Calculated properties

[r2SCAN+rVV10] Cs2AuGaCl6 (I4/mmm), no spin: formation energy per atom = -1.58 eV per atom
[r²SCAN] SrMo2O7 (C2): formation energy per atom = -2.41 eV per atom
[PBEsol, harmonic] GdPt4Hg (F-43m): lowest zone-centre optic phonon wavenumber calculated with PBEsol (negative when imaginary) = 37 cm-1, highest zone-centre vibrational frequency in PBEsol neglecting LO–TO splitting = 247 cm-1, PBEsol frequency of the softest cell-doubling mode (negative values denote imaginary modes) = 30 cm-1, most negative phonon frequency (PBEsol, 0 if no imaginary modes) = 0 cm-1, maximum lattice vibrational frequency at the PBEsol level = 247 cm-1, average phonon wavenumber in GGA-PBEsol = 106 cm-1
[r2SCAN+rVV10] Rb3MnH5 (I4/mcm): total magnetic moment per atom = 0.00 μB per atom
[r2SCAN+U] Ba2NiReO6 (Fm-3m): highest magnetic moment on any atom = 1.75 Bohr magnetons, magnetization = 0.27 T, magnitude of the spin polarisation of the Fermi-level density of states = 100 %, E(lowest non-FM order) − E(FM) = 7 meV per magnetic atom; vs experiment: saturation moment per atom = 0.1 μB; Ba2NiReO6 (six-layer hexagonal, P3m1): ordered moment = 1.6 μB (for Ni, along c, neutron powder diffraction)
[PET-MAD, in a cluster expansion on structures that the potential relaxed and DFT didn't] YAuSn (R3m), pair: Sn Y: fraction of antisite defects at 1000 K (ML potential cluster expansion) = 0.0 %
[r²SCAN] Mo3Ni3SiP2 (P-62m): bulk modulus = 255 GPa
[r2SCAN+rVV10] Ni10Bi11 (C2/m): total magnetic moment per atom = 0.00 μB per atom
[r²SCAN] CaFe6P4 (Amm2): total magnetic moment per atom = 0.53 μB per atom
[r2SCAN+rVV10] Zn(OH)2·3H2O (P1): total magnetic moment per atom = 0.00 μB per atom
[HSE] SrTiN2 (P4/nmm): calculated minimum direct energy gap = 1.96 eV; vs experiment: band gap = 1.63 eV (polycrystal, optical absorption edge)
[r2SCAN fit to orders, Monte Carlo] RbMnCrSe2 (I-4m2), transition: Curie: Curie temperature from energy mapping = 560 K
[r²SCAN] Os3Sb2As4 (P2_1/c): atomic volume = 18.6 Å³ per atom
[RPBE against the same mixture] LaNiSb (P63/mmc), compare: mixture: E_RPBE(compound) − E_RPBE(competing-phase mixture) = -14 meV/atom
[r2SCAN+rVV10] Li6Ca2N (P4/mmm): formation energy per atom = -0.23 eV per atom
[r²SCAN] Hf3Co2IrSn3 (P-62m): total magnetic moment per atom = 0.00 μB per atom
[r2SCAN+rVV10] InZrSe3 (P-3m1): formation energy per atom = -1.19 eV per atom
[GGA-PBE] BaMnPdAs2 (P4/mmm): atomic volume = 22.7 Å³ per atom
[r2SCAN+U] V2(PO4)3 (C2): calculated energy gap = 0.52 eV
[r²SCAN] FeVO4 (F-43m): formation energy per atom = -2.12 eV per atom; vs experiment: FeVO4 (P-1): formation enthalpy = -277.72 kcal/mol, or -2.0072 eV/atom (298 K)
[GGA-PBE] CaCuAs (P6_3/mmc): atomic volume = 20.3 Å³ per atom
[r2SCAN+rVV10] TaNiGa (F-43m): atomic volume = 15.3 Å³ per atom
[r²SCAN] Sc2AlSi2 (Immm): total magnetic moment per atom = 0.00 μB per atom
[an optimally tuned hybrid (PBE-based)] La2O2Te (I4/mmm): tuned amount of Fock exchange in the short range = 31.9 %, Wannier spread Ω of the orbital used for tuning = 3.46 Å²